Simulation summary

## Ga2Ge2O7 [C2/m], Al substituting for Ge, 1 in 6
r2SCAN+D3(BJ) results
remark: doubtful: the cell isn't fully relaxed
net magnetic moment of the simulation cell (spin only): 1 μ_B
maximum local spin moment: 0.599 μ_B

## rubidium copper bromide RbCu$_{2}$Br$_{3}$ [Cmcm], selenium incorporated on the bromine sublattice (4-fold site), 1 out of 12
PET-OMat-S (machine-learned potential) results
substitutional energy: 0.66 eV

## LaSbO$_{4}$ (lanthanum orthoantimonate) [C2/c], bismuth incorporated on the lanthanum sublattice, 1 out of 8
vdW-DF3-opt2 results
remark: doubtful: it includes the strain energy of another functional's geometry
substitutional energy: 6.13 eV

## palladium indium germanide Pd$_{5}$In$_{2}$Ge [Pbam], silicon incorporated on the indium sublattice, 1 out of 8
r²SCAN results
substitutional energy: 0.13 eV

## CuO (cupric oxide) [P4$_{2}$/mmc], bromine incorporated on the oxygen sublattice, 1 out of 16
GAM results
remark: doubtful: a missing or small moment may come from starting with too little spin, or none
average DOS within approximately ±0.4 eV of the Fermi level: 0.607 states/eV per atom

## SiS [Cmc21]
HSE results
remark: doubtful: a label or description may not fit the structure that was computed
calculated band gap: 0.77 eV

## CdSbO$_{2}$F [P2$_{1}$/m]
HSE06+D3 results
lattice parameter a: 5.392 Å
cell length b: 3.931 Å
c lattice constant: 7.456 Å
ρ$_{calc}$: 6.052 g cm⁻³
mean nearest-neighbour distance: 2.058 Å
∠(a, c) of the conventional cell: 98.00 °

## MgZn2O3 [I4/mmm], Al substituting for Zn, 10% Al
r2SCAN+D4 results
calculated largest energy gap near the Fermi level: 2.186 eV
calculated energy separation between the highest filled and lowest empty states: 0.000 eV
observed: MgZn2O3 (alloy, P63mc): band gap 3.99 eV (film, optical transmission)

## RhCo$_{5}$Al$_{6}$ intermetallic [P4/mmm]
GGA-PBEsol results
average DOS within approximately ±0.4 eV of the Fermi level: 0.469 states/eV per atom

## CoNi$_{3}$Mn$_{4}$ intermetallic [Im$\bar{3}$m]
GGA-PBEsol results
remark: doubtful
formation energy referenced to the Pm$\bar{3}$m phases of NiMn and CoMn: 3.122 meV atom⁻¹

## Zn$_{8}$Mg$_{2}$Se$_{2}$Te$_{3}$S$_{5}$ [Pm]
GGA-PBEsol results
V/N: 23.0 Å³ per atom

## CaPd$_{4}$Al$_{6}$ intermetallic [P$\bar{6}$m2]
WC results
average DOS within approximately ±0.4 eV of the Fermi level: 0.349 states/eV per atom

## hafnium germanide Hf$_{3}$Ge$_{2}$ [P4/mbm], lanthanum incorporated on the hafnium sublattice (4-fold site), 1 out of 18
r2SCAN+SOC results
average DOS within approximately ±0.4 eV of the Fermi level: 0.605 states/eV per atom

## zinc-blende magnesium sulfide
MS1 results
V/N: 22.8 Å³ per atom
observed: MgS (Fm-3m): volume 17.61 Å³/atom (diffraction)

## SnGeSb$_{4}$Te$_{8}$, nanosheet
WC results
E$_{vac}$ − E$_{CBM}$: 4.34 eV

## Pd$_{2}$Ni intermetallic, slab model of the (001) surface, parent-cubic {110} orientation, thickness of about 12 Å, with replacement of the outermost palladium by platinum
mBEEF results
work function: 5.18 eV

## La2Au2Al [P4/mbm], neutral Al vacancy, 30-atom cell, from the pure elements
r2SCAN+SOC results
remark: doubtful: it includes the strain energy of another functional's geometry
formation energy: 1.18 eV

## Ge$_{7}$Si$_{9}$ [Cm], neutral silicon vacancy (site 7 of 9), 48 atoms/cell
GGA-PBEsol results
remark: doubtful: it relaxed to a cell whose proportions differ from the given one's by over 8%
calculated energy separation between the highest filled and lowest empty states: 0.000 eV

## Ti$_{7}$Nb$_{3}$ intermetallic [C2/m], (1 0 0) surface plane, 13.0 Å slab
HSE results
work function: 3.75 eV

## RhAuGa$_{3}$ intermetallic [C2/m]
GGA-PBEsol results
lowest q = 0 optical phonon frequency ν$_{opt}$ (minus sign if imaginary): 24.68 cm⁻¹

## LaZnNiGe2 [I-4m2], (100) surface, 4.1 Å film
LDA results
average DOS within approximately ±0.2 eV of the Fermi level: 0.472 states/eV per atom

## hafnium gallium nitride Hf$_{3}$GaN [Cmcm]
GGA-PBEsol results
V/N: 16.0 Å³ per atom

## niobium zinc aluminum carbide Nb$_{4}$ZnAlC$_{2}$ [P$\bar{6}$m2], tungsten incorporated on the niobium sublattice (site 1 of 2), 1 out of 16
HSE12s results
average DOS within approximately ±0.4 eV of the Fermi level: 0.370 states/eV per atom

## yttrium platinum silicide Y$_{3}$Pt$_{2}$Si$_{3}$ [Cmcm], aluminum incorporated on the silicon sublattice (9-fold site), 1 out of 18
r2SCAN+SOC results
remark: doubtful: it includes the strain energy of another functional's geometry
substitutional energy: 0.93 eV

## hafnium antimonide Hf$_{3}$Sb [I$\bar{4}$], (1 0 0) surface plane, 11.1 Å slab
GGA-PBEsol results
average DOS within approximately ±0.2 eV of the Fermi level: 0.783 states/eV per atom

## cadmium mercury zinc selenide CdHgZn$_{2}$Se$_{4}$ [P$\bar{4}$2m], neutral selenium vacancy, supercell size: 32 atoms, reference: pure elements
HSE results
remark: doubtful: it includes the strain energy of another functional's geometry
formation energy: 2.07 eV

## hafnium zirconium titanium sulfide Hf$_{2}$ZrTiS$_{8}$ [P3m1], neutral zirconium-on-hafnium antisite defect (site 1 of 2), supercell size: 36 atoms, reference: pure elements
rVV10 results
formation energy: 0.00 eV

## Ruddlesden-Popper Al$_{2}$Sm$_{2}$SrO$_{7}$
vdW-DF2 results
formation energy from the elements: -3.44 eV atom⁻¹

## molybdenum cobalt nickel silicide Mo$_{2}$Co$_{2}$Ni$_{3}$Si$_{8}$ [R3m], germanium incorporated on the silicon sublattice (site 6 of 8), 1 out of 24
HSE results
substitutional energy: 0.26 eV

## Sr2PtI [P21/m], (010) surface, 8.9 Å film
r²SCAN results
average DOS within approximately ±0.2 eV of the Fermi level: 0.411 states/eV per atom

## hafnium tantalum niobium carbide HfTaNb$_{2}$C$_{4}$ [R3m], boron incorporated on the carbon sublattice (next to 3 Hf and 3 Nb), 1 out of 16
HSEsol results
average DOS within approximately ±0.4 eV of the Fermi level: 0.256 states/eV per atom

## TiS$_{2}$ (titanium disulfide) [I4$_{1}$/amd], silver incorporated on the titanium sublattice, 1 out of 8
GGA-PBEsol results
lattice parameter a: 6.840 Å
c lattice constant: 9.666 Å
mean dopant-site bond length (CN = 6): 2.512 Å
change in average atomic volume: 1.643 %